With HSE, we obtain for the (11-20) surface of Mg3P2 (P-3m1) (12.4 Å film) a calculated E<sub>gap</sub> of 1.62 eV. Experiment gives bulk Mg3P2 (Ia-3) a band gap of 1.6 eV (approximate value).
Calculations on BaZrO<sub>3</sub> (I4/mcm) with r²SCAN yield a calculated E<sub>gap</sub> of 3.74 eV. When BaZrO3 (perovskite, Pm-3m) is measured, the band gap is 5.0 eV (powder, optical spectroscopy).
With PBE0@PBE, we obtain for AlBN<sub>2</sub> (Cm) a calculated E<sub>gap</sub> of 6.28 eV.
With LDA, we obtain for Ga<sub>6</sub>Sb<sub>4</sub>AsP (Cm) a calculated E<sub>gap</sub> of 0.00 eV.
With HSE, we obtain for Sc5InN6 (C2/m) a calculated E<sub>gap</sub> of 1.45 eV.
With GGA-PBE, we obtain for the (010) Sc<sub>4</sub>InN<sub>5</sub> surface (Immm) (6.8 Å thick film) a calculated E<sub>gap</sub> of 0.72 eV.
With GGA-PBEsol, we obtain for the (010) Hf<sub>2</sub>Zr<sub>3</sub>C<sub>2</sub>N<sub>3</sub> surface (Immm) (4.6 Å thick film) a calculated E<sub>gap</sub> of 0.00 eV.
Calculations on the (100) In<sub>2</sub>Al<sub>3</sub>As<sub>5</sub> surface (I-4m2) (8.3 Å thick film) with GGA-PBE yield a calculated E<sub>gap</sub> of 1.03 eV.
Calculations on Ga<sub>4</sub>AlAs<sub>4</sub>Sb (Imm2) with GGA-PBEsol (remark: doubtful: the gap is so narrow that the bands may be crossed or inverted) yield a calculated E<sub>gap</sub> of 0.14 eV.
Calculations on a two-dimensional structure of InGaSSe (P3m1) (number of layers: 4) with PBE+D3 yield a calculated E<sub>gap</sub> of 0.59 eV.
Calculations on NbReSi (P-62m) with r²SCAN yield a calculated E<sub>gap</sub> of 0.00 eV. As measured, NbReSi (Ima2) has a band gap of 0 eV (a metal, no gap).
With HSE06@PBE, we obtain for the (010) InGaAlAs<sub>3</sub> surface (Cm) (8.3 Å thick film) a calculated E<sub>gap</sub> of 1.84 eV.
With GGA-PBEsol, we obtain for TiMoN<sub>2</sub> (P-6m2) a calculated E<sub>gap</sub> of 0.00 eV.
Calculations on a two-dimensional structure of InGaTe<sub>2</sub> (Pm) (number of layers: 2) with PBE+D3(BJ) yield a calculated E<sub>gap</sub> of 0.86 eV.
With HSE06@PBE, we obtain for the (10-10) wurtzite SiC surface (d<sub>slab</sub> = 10.7 Å, hydrogen termination) a calculated E<sub>gap</sub> of 3.72 eV. Experiment gives bulk SiC (2H, P63mc) a band gap of 3.2 eV.
Calculations on the (11-20) surface of MgZn4SSe4 (R3m) (6.0 Å film) with HSE yield a calculated E<sub>gap</sub> of 3.14 eV.
With GGA-PBE, we obtain for the (110) CaAl<sub>2</sub>C<sub>2</sub> surface (P2/m) (10.0 Å thick film) a calculated E<sub>gap</sub> of 0.00 eV.
Calculations on the (0001) hexagonal La<sub>2</sub>O<sub>3</sub> surface (P-3m1) (6.2 Å thick film) with PBE0@PBE yield a calculated E<sub>gap</sub> of 6.14 eV. In experiments on bulk La2O3 (P-3m1), the band gap is 5.4 eV.
With GGA-PBE, we obtain for the (111) Mo surface (Im-3m) (4.6 Å thick film) a calculated E<sub>gap</sub> of 0.00 eV. Experiment gives bulk Mo (Im-3m) a band gap of 0 eV (a metal, no gap).
Calculations on a two-dimensional structure of Ge<sub>2</sub>TeSe with HSE03 yield a calculated E<sub>gap</sub> of 1.22 eV.
Calculations on RbAlO<sub>2</sub> (Pna2<sub>1</sub>) with HSE06@PBE yield a calculated E<sub>gap</sub> of 5.37 eV.
Calculations on the (001) Ge-I surface (d<sub>slab</sub> = 15.6 Å, hydrogen termination) with GGA-PBEsol yield a calculated E<sub>gap</sub> of 0.70 eV.
With r²SCAN, we obtain for the (010) surface of BaNCSCl (P21/m) (7.0 Å film) a calculated E<sub>gap</sub> of 4.31 eV.
Calculations on a two-dimensional structure of VPBr (P6<sub>3</sub>mc) (1-layer slab) with PBE+D3(BJ) yield a calculated E<sub>gap</sub> of 0.00 eV.
Calculations on RbHg<sub>4</sub>As<sub>3</sub> (P4/mmm) with GGA-PBE yield a calculated E<sub>gap</sub> of 0.00 eV.
With GGA-PBEsol, we obtain for the (11-20) Al<sub>2</sub>NP surface (P3m1) (5.2 Å thick film) a calculated E<sub>gap</sub> of 1.37 eV.
With LDA, we obtain for the (010) surface of K3Na2Cl5 (Immm) (6.1 Å film) a calculated E<sub>gap</sub> of 4.82 eV.
Calculations on the (010) In<sub>3</sub>P<sub>2</sub>As surface (Imm2) (12.6 Å thick film) with HSE06@PBE yield a calculated E<sub>gap</sub> of 1.35 eV.
Calculations on the (11-20) wurtzite AlSb surface (8.8 Å thick film) with HSE06@PBE yield a calculated E<sub>gap</sub> of 1.80 eV. When bulk AlSb (sphalerite, F-43m) is measured, the band gap is 1.58 eV (300 K, indirect).
Calculations on a slab model of the (0001) surface of Au<sub>2</sub>Ag (film thickness ~14 Å, {111}-oriented with respect to the parent cubic axes, Ni in place of the outermost Au) with GGA-PBEsol yield a calculated E<sub>gap</sub> of 0.00 eV.
Calculations on scheelite-type CaSeO<sub>4</sub> with HSE06@PBE yield a calculated E<sub>gap</sub> of 5.52 eV.
Calculations on chalcopyrite AgAlTe<sub>2</sub> with PBE0@PBE yield a calculated E<sub>gap</sub> of 2.53 eV. When it is measured, the band gap is 2.3 eV.